Computed values

formula  symmetry  theory  result  measured
Zn7PdY2  No. 115  r²SCAN  wavelength (dip in reflectance) 400 nm; reflectance (dip in reflectance) 36 %  -
Zn3Rh3Sb  No. 166  r²SCAN  field gradient Vzz (Rh) 2.62 ×10²¹ V/m²; field gradient's asymmetry (Rh) 0.28; field gradient Vzz (Zn) 6.83 ×10²¹ V/m²; field gradient's asymmetry (Zn) 0.36; quadrupole coupling size (Zn) 20.1 MHz; highest NQR line (Zn) 5.89 MHz  -
CdP2  No. 14  r2SCAN shifted to the HSE06 gap  refractive index at long wavelengths 2.93; electronic permittivity 8.61; refractive index at 589 nm 3.19; birefringence at long wavelengths 0.205; birefringence at 589 nm 0.105; onset of direct absorption at 1 per μm 1.26 eV  CdP2 (P43212): refractive index = 3.281 (single crystal, at 632.8 nm, along c, 293 K); CdP2 (tetragonal): electronic permittivity = 8.1 (single crystal, in the basal plane, 300 K, infrared reflectivity oscillator fit)
Al2Se3  No. 9  r2SCAN+rVV10  electron density of states mass 0.45 m_e; effective density of conduction states at 300 K 7.7e+18 per cm³; distance to the next conduction band 0.52 eV; hole mass 1.6 m_e; hole density of states mass 3.9 m_e; effective density of valence states at 300 K 1.9e+20 per cm³  -
GaZn3Cu  No. 63  r²SCAN  permittivity at 633 nm (ε1) -14; permittivity at 633 nm (ε2) 37  -
AuPd2La  No. 51  r²SCAN  width of hyperbolic range 0.00 eV; mean interband ε2 from 800 to 2500 nm 36  -
BiSr2BaO6  No. 14  r²SCAN  electrons per atom (filled shells, Ba 5p) 5.9; band centre from the Fermi level (filled shells, Ba 5p) -10.32 eV; electrons per atom (filled shells, Bi 6s) 1.0; band centre from the Fermi level (filled shells, Bi 6s) -7.79 eV; electrons per atom (filled shells, Bi 6p) 1.1; band centre from the Fermi level (filled shells, Bi 6p) -3.23 eV  -
Ga4RhFeY2  No. 38  r²SCAN  shear modulus 50.5 GPa; Young's modulus 130 GPa; Poisson ratio 0.29; density 7.12 g/cm³; hydrostatic bulk modulus 100 GPa; universal anisotropy index 0.58  -
RbH2SI  No. 51  r2SCAN+rVV10  field gradient Vzz (I) -3.19 ×10²¹ V/m²; field gradient's asymmetry (I) 0.85; quadrupole coupling size (I) 53.1 MHz; highest NQR line (I) 14.4 MHz  -
Au6Sc5Ca  No. 71  r²SCAN  wavelength (dip in reflectance) 490 nm; reflectance (dip in reflectance) 27 %  -
Al5Ag6  No. 2  r²SCAN  electrons per atom (filled shells, Ag 4d) 9.8; band centre from the Fermi level (filled shells, Ag 4d) -5.81 eV; electrons per atom (filled shells, Al 3p) 2.5; band centre from the Fermi level (filled shells, Al 3p) -4.07 eV  -
Ge3Sb4O12  No. 220  r²SCAN  field gradient Vzz (Ge) -0.36 ×10²¹ V/m²; field gradient's asymmetry (Ge) 0.00; quadrupole coupling size (Ge) 1.70 MHz; highest NQR line (Ge) 0.284 MHz; field gradient Vzz (Sb) -36.7 ×10²¹ V/m²; field gradient's asymmetry (Sb) 0.00  -
InAg12Mg3  No. 123  r²SCAN  states at the Fermi level per eV per atom of its element (Ag 4d) 0.038; states at the Fermi level per eV per atom of its element (In 5s) 0.099; states at the Fermi level per eV per atom of its element (In 5p) 0.55  -
Au2Mg2Sb  No. 127  r²SCAN  bulk modulus 80 GPa  -
Ir3La3Si  No. 12  r²SCAN  absorption of a small sphere in water (400 to 700 nm) 13 μm²/μm³; absorption of a small sphere in water (700 to 1350 nm) 4.8 μm²/μm³  -
CaNpO8Se2  No. 2  r²SCAN  mean electron effective mass 23.00 m_e  -
NiCoHf4As2  No. 6  r²SCAN  mean Bader basin volume (Hf) 14.5 Å³; mean Bader basin volume (Co) 17.8 Å³; mean Bader basin volume (Ni) 17.8 Å³; mean Bader basin volume (As) 21.5 Å³  -
ZnPtTi  No. 194  r²SCAN  formation energy -0.75 eV/atom  -
YNiC2  Amm2  r²SCAN  colour CIELAB (L*) 68; colour CIELAB (a*) 4; colour CIELAB (b*) 7; colour CIELAB (C*) 8  -
ZnAg3Ba6  No. 11  r²SCAN  volume 43.3 Å³/atom  -
SrAu4In5  C2/m  r²SCAN  interband ε2 (0.5 eV) 73; interband ε2 (0.75 eV) 59; interband ε2 (1 eV) 44; interband ε2 (1.25 eV) 36; interband ε2 (1.5 eV) 32; interband ε2 (2 eV) 22  -
In2AgY3  No. 123  r²SCAN  resistivity times mean free path along worst axis 21.6 ×10⁻¹⁶ Ω m²  -
MnTlCs2Cl6  No. 225  r2SCAN+U+rVV10  net magnetic moment 0.00 μB/atom  -
MnGe2I6  P-31m  r2SCAN+U+rVV10  distance to the next valence band of its spin 0.00 eV  -